Calculated properties

1. As4 B1 Ga2 In1 (space group R3m, #160): optB86b-vdW density of states within about 0.2 eV of the Fermi level 0.037 states/eV per atom
2. Pt2 S1 Se5 Zr1 (space group P3m1, #156), +2.25% uniaxial deformation along [0001], cell otherwise fixed: GFN1-xTB (tight binding) (remark: doubtful: it relaxed to a cell whose proportions differ from the given one's by over 8%) density of states within about 0.2 eV of the Fermi level 0.725 states/eV per atom, energy relative to the unstrained cell 2.323 meV/atom, uniaxial stress, positive in tension 1.705 GPa
3. Ga1 N1 Sc2 Zr1 (space group P4/mmm, #123): PBEsol density of states within about 0.2 eV of the Fermi level 0.463 states/eV per atom, shear modulus (Hill average) 91.13 GPa, Young's modulus (Hill average) 222.5 GPa, elastic constant C11 266.9 GPa, elastic constant C12 54.03 GPa, elastic constant C13 63.16 GPa
4. Br5 I1 Li2 Te1 (space group Cm, #8), uniaxially strained by -1% along [100]: HSE06+D3 lattice constant a 6.818 Å, lattice constant b 11.86 Å, lattice constant c 6.635 Å, density 4.139 g/cm³, mean distance to the nearest neighbour 2.675 Å, shortest distance from I to its first shell of neighbours 2.838 Å
5. Ga1 Na1 Se2 (space group I4/mcm, #140): WC volume 22.9 Å³ per atom
6. Cd2 Cs1 P2 Rb1 (space group P4mm, #99), (001) biaxial strain, ε = -1.6%: HSE06 lattice constant a 4.468 Å, lattice constant c 8.677 Å, density 4.843 g/cm³, mean distance to the nearest neighbour 2.969 Å, shortest distance from P to its first shell of neighbours 2.713 Å, longest distance from P to its first shell of neighbours 2.729 Å
7. Ge2 Ir3 Pt1 Si2 (space group Amm2, #38): LAK (remark: doubtful: it includes the strain energy of another functional's geometry) energy of formation -0.30 eV per atom
8. Al1 Cu2 O4 Sc1 (space group R3̄m, #166), m/n superlattice, m = 1, n = 1: PET-MAD-S 1.6 (machine-learned potential) mean lattice thermal conductivity at 300 K 19.06 W/(m K), lattice thermal conductivity across the c axis at 300 K 16.02 W/(m K), lattice thermal conductivity along the c axis at 300 K 25.14 W/(m K), mean lattice thermal conductivity at 300 K with a single isotope of each element 19.34 W/(m K)
9. Ru2Rh2Co (space group Immm): r²SCAN net moment 0.37 μB per atom
10. Co1 Ni3 Pd2 (space group P3m1, #156): MACE-MPA-0 (machine-learned potential) (remark: without LO-TO splitting) top optical phonon 258 cm⁻¹
11. Cu2 Se2 Sn1 Te2 Zn1 (space group Fmm2, #42): PBEsol density of states within about 0.2 eV of the Fermi level 0.116 states/eV per atom, shear modulus (Hill average) 23.17 GPa, Young's modulus (Hill average) 61.47 GPa, Poisson's ratio (Hill average) 0.326, longitudinal speed of sound in a polycrystal 3.886 km/s, transverse speed of sound in a polycrystal 1.973 km/s
12. Ge2 S1 Se3 Sn2 (space group Pm, #6): r2SCAN+rVV10 volume 24.8 Å³ per atom
13. B2 Ge1 O6 Pb1 (space group R3̄, #148): B3LYP elastic constant C33 136.1 GPa, elastic constant C44 39.85 GPa, Poisson's ratio (Hill average) 0.297, longitudinal speed of sound in a polycrystal 5.939 km/s, transverse speed of sound in a polycrystal 3.188 km/s, elastic Debye temperature 471.6 K
14. Al1 As6 In5 (space group P3m1, #156): PBEsol lowest optical phonon at the zone centre (negative if imaginary) 27.93 cm⁻¹
15. Bi1 Ge1 O5 Sb1 (space group Cm, #8), uniaxially strained by +0.8% along [001]: r²SCAN lattice constant a 5.396 Å, lattice constant b 15.87 Å, lattice constant c 5.472 Å, density 6.854 g/cm³, mean distance to the nearest neighbour 1.903 Å, shortest distance from Ge to its first shell of neighbours 1.731 Å
16. A15 Nb₃Sb: SCAN energy of formation -0.38 eV per atom
17. Cl4 Cs2 F2 Ge1 (space group I4/mmm, #139), (001) biaxial strain, ε = +1%: SevenNet-l3i5 (machine-learned potential) energy relative to the unstrained cell 0.157 meV/atom, mean in-plane stress, positive in tension 0.082 GPa
18. Sb2O3 (space group P21/c), -3.6% biaxial strain in the (010) plane, other dimensions held: GW (G0W0 from HSE06) computed smallest direct gap 3.651 eV [experimental value: Sb2O3 (Pccn): optical gap = 3.32 eV (taking the transition as direct, at an unstated temperature, by diffuse reflectance, on a powder)]
19. In1 Ir1 Mg1 Zr1 (space group F4̄3m, #216), uniaxially strained by +3% along [110]: HSE06 computed smallest direct gap 1.805 eV
20. Ca1 Cd2 Cs2 Se4 (space group C2/m, #12), (010) biaxial strain, ε = -1%: r²SCAN lowest optical phonon at the zone centre (negative if imaginary) 43.38 cm⁻¹, mean electronic relative permittivity 4.732, long-wavelength refractive index (mean over directions) 2.175
21. V1 W1 Zr2 (space group R3̄m, #166): SevenNet-l3i5 (machine-learned potential) energy of formation 0.20 eV per atom
22. Br2 I4 Na2 Pt1 (space group P1̄, #2): r2SCAN+D3(BJ) energy of formation -1.06 eV per atom
23. In2Al3As2Sb3 (space group R3m): PBEsol shear modulus (Hill average) 28.04 GPa, Young's modulus (Hill average) 71.79 GPa, elastic constant C11 97.31 GPa, elastic constant C12 35.59 GPa, elastic constant C13 30.12 GPa
24. Ca1 O3 (space group Aea2, #41), (001) biaxial strain, ε = +0.5%: HSE06 computed band gap 4.67 eV
25. Ca2 Hf1 P3 Sb1 Zr1 (space group Pm, #6), pressure: 1 GPa: PBEsol density of states within about 0.2 eV of the Fermi level 0.198 states/eV per atom
26. B2 Co2 Tb1 (space group I4/mmm, #139): PBEsol+SOC (remark: not the ground state) density of states within about 0.2 eV of the Fermi level 1.335 states/eV per atom, largest spin moment on one atom 5.775 μB, largest orbital moment on one atom, in size 1.392 μB
27. Cd3 Hg1 Se3 Te1 (space group P3m1, #156): PET-MAD-S 1.6 (machine-learned potential) mean lattice thermal conductivity at 300 K 1.519 W/(m K), lattice thermal conductivity across the c axis at 300 K 1.593 W/(m K), lattice thermal conductivity along the c axis at 300 K 1.371 W/(m K), mean lattice thermal conductivity at 300 K with a single isotope of each element 1.529 W/(m K)
28. Au1 Mo1 Zr2 (space group P4/mmm, #123), +0.75% [100]/[001] shear strain: r2SCAN+SOC density of states within about 0.2 eV of the Fermi level 0.753 states/eV per atom, mean Fermi velocity 3.864 10⁵ m/s, energy relative to the unstrained cell 0.064 meV/atom, shear stress 0.180 GPa
29. Al6 Hf1 V1 (space group P4/mmm, #123): r2SCAN-L energy of formation -0.35 eV per atom
30. Li1 Sb1 Sr1 (space group P6̄m2, #187): PBEsol (remark: doubtful) static permittivity 19.2
31. F6 Mg1 Na2 Zn1 (space group Fm3̄m, #225): HSE06 volume 12.4 Å³ per atom
32. chalcopyrite AISe (space group I4̄2d, #122), (110) biaxial strain, ε = +1%: PBEsol energy relative to the unstrained cell 1.288 meV/atom, mean in-plane stress, positive in tension 0.755 GPa